Formula; Symmetry; System; Theory; Remark; Highest phonon wavenumber at q = 0 (without LO–TO splitting) [cm⁻¹]; experiment
B1 titanium carbide; -; -; PBE; without LO-TO splitting; 512; -
hexagonal close-packed platinum; -; -; EAM (force field); without LO-TO splitting; 139; -
ordered Sc0.5In0.5N; R-3m; -; PBEsol; without LO-TO splitting; 580; -
MnRuPt2Ni4; Pmm2; -; PET-OMat-S (machine-learned potential); without LO-TO splitting; 246; -
RbAgO; P4/nmm; -; PBEsol; without LO-TO splitting; 572; -
BaCa2Ti3O9; Cmmm; -; rigid-ion Morse (force field); without LO-TO splitting; 794; -
GePb3C3Sn; R3m; -; PET-OMAD-S (machine-learned potential); without LO-TO splitting; 591; -
BaAlSiH; P3m1; -; PBEsol; without LO-TO splitting; 1231; -
gallium phosphate; I-4; lattice parameters set to AlPO4 values; SevenNet-0 (machine-learned potential); without LO-TO splitting; 1005; -
YInGa2N4; Pmmm; -; PET-MAD-S 1.6 (machine-learned potential); without LO-TO splitting; 684; -
CdHg2S3; Cm; -; Stillinger-Weber (force field); without LO-TO splitting; 363; -
Ga3PAsSb; P3m1; -; r2SCAN; without LO-TO splitting; 355; -
InSbSe2Te; -; freestanding sheet, lattice parameters set to BiSbSe2Te values; PBEsol; without LO-TO splitting; 187; -
Zr3Sn; Fm-3m; +4.5% uniaxial strain along [111]; PBEsol; without LO-TO splitting; 189; -
CdI2; -; sheet; PBEsol; without LO-TO splitting; 147; -
ZrVSi2; Pmmm; lattice parameters set to TiVSi2 values; PBE; without LO-TO splitting; 477; -
NbPtS2Se2; P2/m; -; LDA; without LO-TO splitting; 318; -
BaSrHf2O6; Cmmm; -; MACE-MPA-0 (machine-learned potential); without LO-TO splitting; 760; -
HfSSe; -; freestanding sheet; PBE; without LO-TO splitting; 303; -
ordered W0.5Mo0.5N; P3m1; +1.5% strain applied along the [0001] axis; MACE-MPA-0 (machine-learned potential); without LO-TO splitting; 523; -
cubic molybdenum(VI) oxide; -; -; BLYP+U; without LO-TO splitting; 507; MoO3 (Pnma): highest zone-centre phonon 1000 cm⁻¹ (298 K, b_u Mo-O1 stretch, infrared spectroscopy)
YGa2BN4; Pm; -; PET-OMAD-S (machine-learned potential); without LO-TO splitting; 1009; -
ordered Sn0.3Ge0.7; R3m; -; GFN1-xTB (tight binding); without LO-TO splitting; 244; -
TiWRu2; Pmma; -; MACE-MPA-0 (machine-learned potential); without LO-TO splitting; 299; -
SnI2; -; sheet; PET-OMat-S (machine-learned potential); without LO-TO splitting; 139; -
Hf2Cd; I4/mmm; -; PET-OMat-S (machine-learned potential); without LO-TO splitting; 142; -
Hf3CN2; C2/m; -; PET-MAD-S 1.6 (machine-learned potential); without LO-TO splitting; 612; -
ordered HfS1.75Se0.25; P3m1; -2.25% (0001) biaxial strain, out-of-plane dimension fixed; PBE+D3(BJ); without LO-TO splitting; 339; -
wurtzite ZnS; P63mc; -0.5% biaxial strain in the (0001) plane; PBE; without LO-TO splitting; 323; unstrained ZnS (F-43m): highest zone-centre phonon 276.9 cm⁻¹ (inelastic neutron scattering at room temperature)
ordered In0.5Al0.5N; C2/m; -; r2SCAN; without LO-TO splitting; 711; -
CuPt-ordered InP0.5As0.5; -; biaxial ε∥ = +1.5%, (0001) plane; GFN1-xTB (tight binding); without LO-TO splitting; 320; -
CuAu-type Ga0.5In0.5As; -; biaxial ε∥ = +1%, (001) plane; LDA; without LO-TO splitting; 239; -